Simulation summary

| Formula | Symmetry | Method | Volume [Å³ per atom] | experiment |
|---|---|---|---|---|
| orthorhombic Ag2CdSnSe4 | Pmn21 | r2SCAN | 28.0 | - |
| zinc blende BeO | - | r2SCAN+rVV10 | 6.8 | BeO (P63mc): volume = 6.90 Å³/atom (diffraction) |